Simulation summary

When beta-MoGe2 (I4/mmm) (+4.5% shear strain between [001] and [100]) is calculated with HSE06, the calculated band gap is 0.0 eV. Experiment gives unstrained MoGe2 (phase not stated) a band gap of 0 eV (metallic, no gap).
We ran r2SCAN+rVV10 on ScSb2Se2S2Br (C2/m) (-1% uniaxial strain along [010]) and found that its calculated band gap is 1.5 eV.
We ran r²SCAN on Sc8Se7S5 (C2) and found that its calculated band gap is 1.1 eV.
We ran HSE06 on Ba3CaO4 (Pm-3m) and found that its calculated band gap is 3.3 eV.
When In4N2PSb (P3m1) (-3% biaxial strain in the (0001) plane) is calculated with r²SCAN, the calculated band gap is 0.0 eV.
We ran r²SCAN on MgZn2Hg2Te5 (Imm2) and found that its calculated band gap is 0.8 eV.
When RbFeSe2 (C2/c) is calculated with r2SCAN0, the calculated band gap is 3.1 eV.
We ran PBEsol on Zn2SiO4 phase III and found that its calculated band gap is 2.7 eV. Experimentally, Zn2SiO4 (willemite, R-3) has a band gap of 5.4 eV.
When Te5Se3O16 (Pm) is calculated with LDA, the calculated band gap is 3.2 eV.
We ran evGW@r2SCAN on ScAl5N6 (P-4m2) (+0.8% biaxial strain in the (110) plane) and found that its calculated band gap is 4.5 eV.
We ran rVV10 on Ti2Mo2Se5Te3 (P3m1) (+2% biaxial strain in the (0001) plane) and found that its calculated band gap is 0.0 eV.
When BaCdOSe (P63mc) (+0.75% biaxial strain in the (0001) plane) is calculated with HSE06, the calculated band gap is 2.6 eV.
When Ti2Mo (Cmcm) is calculated with SCAN, the calculated band gap is 0.0 eV.
We ran optB88-vdW on Li2MgSiSe3S (P1) and found that its calculated band gap is 2.9 eV.
We ran revM06 on CsK2Br3 (Immm) (at 4 GPa) and found that its calculated band gap is 7.2 eV.
We ran PBEsol on Sn2Ge2STe3 (R3m) and found that its calculated band gap is 0.3 eV.
When InAl4P3As2 (Imm2) is calculated with LDA, the calculated band gap is 1.4 eV.
When CsInW2O8 (P-3m1) is calculated with HSE06, the calculated band gap is 6.4 eV.
We ran HISS on 2H-NbS2 (P63/mmc) (+3% uniaxial strain along [11-20]) and found that its calculated band gap is 0.0 eV. Experimentally, unstrained NbS2 (P63/mmc) has a band gap of 0 eV (a metal, no gap).
When Sn6Si3Ge (R3m) is calculated with HSE06, the calculated band gap is 0.2 eV.
We ran r2SCAN+D3(BJ) on Mg2GaSn (I4/mmm) (on the lattice of Mg2AlSn) and found that its calculated band gap is 0.0 eV.
We ran HSE06 on MgSc2SeSTe2 (P1) and found that its calculated band gap is 2.2 eV.
We ran HSE06@PBE on tetrarooseveltite (BiAsO4) and found that its calculated band gap is 4.1 eV.
When Ca2SnF8 (C2/m) is calculated with PBEsol, the calculated band gap is 4.7 eV.
We ran PBEsol on 2H-GaP (+3.6% biaxial strain in the (10-10) plane) and found that its calculated band gap is 0.9 eV. In experiments on GaP (P63mc), the band gap is 2.19 eV (nanostructure, film, 10 K, photoluminescence excitation).
When Al3GaO6 (Pc) (+1% uniaxial strain along [010]) is calculated with rSCAN, the calculated band gap is 5.2 eV. When Al3GaO6 (alloy, R-3c) is measured, the band gap is 7.88 eV (film, XPS energy-loss onset).
When BaSi2 (P4332) (+2.4% biaxial strain in the (001) plane, other dimensions held) is calculated with PBEsol, the calculated band gap is 0.0 eV. When unstrained BaSi2 (orthorhombic, BaSi2 type, Pnma) is measured, the band gap is 1.3 eV (300 K, indirect; one of two listed values).
When KRbNaInF6 (F-43m) is calculated with PBEsol, the calculated band gap is 5.5 eV.
We ran DD-RSH-CAM on PbTe (P63/mmc) and found that its calculated band gap is 1.6 eV. As measured, PbTe (phase not stated) has a band gap of 0.29 eV (298 K, direct, at L, optical absorption).
When SrAl (R-3m) is calculated with HSE06, the calculated band gap is 0.0 eV.
When La4Ga4SeS (C2/m) is calculated with HSE06, the calculated band gap is 0.0 eV.
When CaSc2TiO6 (R3) is calculated with GW (G0W0 from HSE06), the calculated band gap is 6.1 eV.